Calculated properties

crystal	space group	case	functional	remark	result	expt.
BaCaAsH	P6_3mc	keeping the BaCaPH lattice	evGW0@PBEsol	-	theoretical band gap Eg 2.7 eV	-
scheelite-type NaO4I	I41/a	-	HSE06@PBE	-	theoretical minimum direct band gap 3.974 eV	-
SrCrO2	P4/mmm	(100) biaxial strain, ε = +2%	r²SCAN	-	volume per atom 14 A^3/atom	-
Hf2VTe6	C2/m	-	HSE06+D3(BJ)	-	maximum local spin moment 1.895 μB	-
uranium diantimonide (USb2)	P4/nmm	-	MACE-MPA-0 (machine-learned potential)	not the ground state	K0 76 GPa	bulk modulus 68.7 GPa (tetragonal anti-Cu2Sb type, 300 K, powder X-ray diffraction in diamond anvil cell)
CsGeO6Br	P312	on the lattice of CsGeO6I	MACE-MPA-0 (machine-learned potential)	-	K0 32 GPa	-
FeHg2Al3Ga3	P-62m	-	GGA-PBEsol	-	magnetization M 0.1 μ_B/atom	-
Sr2CaB2Se6	C2/m	keeping the Ba2CaB2Se6 lattice	HSE	-	electron effective mass 0.86 mₑ	-
Sr2Au2TiSe5	C2/m	-	HSE	-	theoretical band gap Eg 0.0 eV	-
Ti6NiAl	Pm-3	(001) biaxial strain, ε = +0.5%	r²SCAN	-	density of states N(E) averaged over approximately EF ± 0.2 eV 1.260 states/eV per atom; E_strain 0.487 meV per atom; half-trace of the in-plane stress tensor (compression negative) 1.043 GPa	-
YPd	Pnma	-	GGA-PBEsol	-	K0 93 GPa	-
Zn3PrBi2	P-3m1	-	GGA-PBEsol	-	volume per atom 22 A^3/atom	-
C6H8N2	P2_1/c	P = 3 GPa	DSH	-	theoretical minimum direct band gap 5.856 eV	-
PbCd3S4	Pm	-	r²SCAN	-	E_onset (α = 10 μm⁻¹) 2.629 eV; optical reflectance for 589 nm light 23.59 %; n at 589 nm 2.887; extinction coefficient at 589 nm 0.063; n at 193 nm 1.905; extinction coefficient at 193 nm 1.600	-
CdCoO2	P4/nmm	-	r²SCAN	not the ground state	ΔHf -1.0 eV/atom	-
Zn2Hg2SeTe3	P3m1	-	r²SCAN	-	volume per atom 31 A^3/atom	-